Calculated properties

With DFT-r2SCAN, we obtain for monoclinic VYCa2O6 [P2_1/c, No. 14] a calculated E_gap of 2.1 eV.
Calculations on tetragonal AgBS2 [I-42d, No. 122] with GW (G0W0@r2SCAN) yield a calculated E_gap of 3.2 eV.
Calculations on La3PdIn5 [P-62m] with DFT-r2SCAN yield a calculated E_gap of 0.0 eV.
Calculations on C14H12CdN6O6 [P21/c] with DFT-HSE06 yield a calculated E_gap of 3.2 eV.
Calculations on monoclinic Fe2BaS3 [Pm, No. 6] with DFT-HSE06 yield a calculated E_gap of 2.1 eV. Measurements on Fe2BaS3 (Cmcm) find a band gap of 0.16 eV (Arrhenius fit of resistivity).
Calculations on YCo6Ge6 [Immm] with DFT-r2SCAN yield a calculated E_gap of 0.0 eV.
With r2SCAN+rVV10, we obtain for triclinic Ag2BaGeTe3Se [P1, No. 1] a calculated E_gap of 0.1 eV.
Calculations on monoclinic RuBa2K3O6 [C2/m, No. 12] with DFT-r2SCAN yield a calculated E_gap of 1.7 eV.
Calculations on tetragonal SnCuAs2 [I-42d, No. 122] with DFT-HSE06 yield a calculated E_gap of 0.0 eV.
With DFT-HSE06, we obtain for triclinic V9O17 [P1, No. 1] a calculated E_gap of 0.8 eV.
With DFT-HSE06, we obtain for NbVW2S8 [Pmm2] a calculated E_gap of 0.0 eV.
With DFT-HSE06, we obtain for In2O(AsO4) [P-1] a calculated E_gap of 2.9 eV.